Computed values

Mo2Pd3 [Cmcm]
functional: PBE
volume: 15 Å³ per atom

TiNbP2 [P-6m2], under 6 GPa pressure
functional: PBE
theoretical band gap: 0.0 eV

Pt3Se4Te2 [P3m1]
functional: rev-vdW-DF2
lattice constant a: 3.892 Å
lattice constant c: 15.04 Å
density: 9.730 g/cm³
mean distance to the nearest neighbour: 2.596 Å
shortest distance from Te to its first shell of neighbours: 2.653 Å
longest distance from Te to its first shell of neighbours: 2.659 Å

Cu2O [Pn-3m]
functional: MACE-MPA-0 (machine-learned potential)
volume: 13 Å³ per atom
experiment: volume 12.96 Å³/atom (diffraction)